VGa2 (P6222, No. 180) was studied in DFT-PBEsol, where its theoretical band gap equals 0.0 eV.
MgZn3S3Se (Pm, No. 6) was studied in HSE06@PBE, where its theoretical band gap equals 2.9 eV.
Within revPBE, Pd4SiGe3 (Pm, No. 6) is found to have a theoretical band gap of 0.0 eV.
When ZnO (P63mc) is measured, the band gap is 3.35 eV (300 K). Within GW (G0W0 from PBE), ZnO is found to have a theoretical band gap of 2.1 eV.
Li2AuGe (F-43m) (-0.8% uniaxial strain along [001]) was studied in rSCAN, where its theoretical band gap equals 0.0 eV.
InGaAl2O6 (R3, No. 146) was studied in DFT (LDA), where its theoretical band gap equals 3.3 eV.
Within HSE06@PBE, CdZnS2 (R3m) is found to have a theoretical band gap of 2.2 eV.
Ru2Cu (Fm-3m, No. 225) was studied in MS2, where its theoretical band gap equals 0.0 eV.
Within rev-vdW-DF2, WMo3N4 (P-1, No. 2) is found to have a theoretical band gap of 0.0 eV.
Within HSE06@PBE, calcite-type GaBO3 (-1.2% biaxial strain in the (0001) plane) is found to have a theoretical band gap of 6.3 eV.
Within PBE+D3, Hg2SeTe (R3m, No. 160) (+1% biaxial strain in the (10-10) plane) is found to have a theoretical band gap of 0.0 eV.
Experiment gives unstrained BiPO4 (phase not stated) a band gap of 3.7 eV. BiPO4 (Cmcm, No. 63) (+2.25% biaxial strain in the (010) plane, other dimensions held) was studied in HSE06@PBE, where its theoretical band gap equals 5.2 eV.
K2NaBiF6 (P4/mmm, No. 123) (at 3 GPa) was studied in HSE06@PBE, where its theoretical band gap equals 4.4 eV.
LiNiP2O7 (C2, No. 5) was studied in r²SCAN+rVV10 (remark: doubtful: the gap is so narrow that the bands may be crossed or inverted), where its theoretical band gap equals 0.1 eV.
Experiment gives ZrTiO4 (alloy, Pbcn) a band gap of 3.65 eV (diffuse reflectance at room temperature). Within r²SCAN+rVV10, ZrTiO4 (P-4m2, No. 115) is found to have a theoretical band gap of 2.7 eV.
Mg2Cd3SeTe4 (R3m, No. 160) was studied in vdW-DF-cx, where its theoretical band gap equals 0.7 eV.